zirconium(I) bromide (C2/m, #12)
functional: GGA-PBE
volume: 25.4 Å³/atom
experiment: ZrBr (R-3m): volume = 24.86 Å³/atom (diffraction)

Cs$_{2}$YbCdF$_{6}$ (Fm$\bar{3}$m, #225)
functional: r2SCAN meta-GGA
volume: 18.8 Å³/atom

HfIr2Sn2Sb (P-4m2)
functional: r2SCAN meta-GGA
volume: 21.2 Å³/atom

Na$_{2}$CuO$_{3}$ (P$\bar{1}$, #2), nonmagnetic calculation
functional: r2SCAN meta-GGA
volume: 11.7 Å³/atom

SrPa$_{2}$O$_{6}$ (Immm, #71), nonmagnetic calculation
functional: r2SCAN meta-GGA
volume: 13.6 Å³/atom

Cs1 O3 Ru1 (Pbcm, #57)
functional: r2SCAN meta-GGA
volume: 19.7 Å³/atom

Ir$_{2}$Se$_{2}$BrCl (P2/m, #10)
functional: r2SCAN+rVV10
volume: 21.5 Å³/atom

caesium azide (P4/mmm, #123)
functional: r2SCAN+rVV10
volume: 22.0 Å³/atom

KErS$_{2}$ (R$\bar{3}$m, #166)
functional: r2SCAN+rVV10
volume: 24.9 Å³/atom
experiment: volume = 25.17 Å³/atom (296 K, diffraction)

SO$_{3}$I$_{2}$Cl (P$\bar{1}$, #2)
functional: HSE06+D3
volume: 22.6 Å³/atom

V2Pt3 (I4/mmm)
functional: r2SCAN+D4
volume: 14.3 Å³/atom

Sb2SiO5 (P-421m)
functional: GGA-PBE
volume: 25.7 Å³/atom

KNi$_{2}$Te$_{3}$ (P$\bar{3}$m1, #164)
functional: GGA-PBE
volume: 29.4 Å³/atom

KNaAu$_{2}$O$_{4}$ (Pmmm, #47)
functional: r2SCAN+rVV10
volume: 15.9 Å³/atom

Rb1 S3 Ta1 (Pnma, #62)
functional: r2SCAN+rVV10
volume: 24.5 Å³/atom

MnFeO2(OH)2 (Pmn21)
functional: r2SCAN meta-GGA
volume: 8.7 Å³/atom

RbLiPtTe$_{2}$ (P2$_{1}$/m, #11)
functional: r2SCAN+rVV10
volume: 29.6 Å³/atom

KLa(CO$_{3}$)$_{2}$ (I$\bar{4}$2d, #122)
functional: r2SCAN meta-GGA
volume: 17.2 Å³/atom

HfTaRu$_{2}$ (Fm$\bar{3}$m, #225), nonmagnetic calculation
functional: GGA-PBE
volume: 16.5 Å³/atom

CsNa5As2 (P-3m1)
functional: r2SCAN+rVV10
volume: 29.5 Å³/atom

YbLuGa$_{4}$ (Imm2, #44)
functional: r2SCAN meta-GGA
volume: 19.5 Å³/atom

Cs$_{2}$HgMnCl$_{6}$ (Fm$\bar{3}$m, #225)
functional: r2SCAN+U
volume: 28.5 Å³/atom

K$_{2}$BaSrAs$_{2}$ (P$\bar{6}$m2, #187)
functional: r2SCAN+rVV10
volume: 31.1 Å³/atom

URu2Si2 (I4/mmm)
functional: GGA-PBE
volume: 16.5 Å³/atom
experiment: volume = 17.16 Å³/atom (diffraction)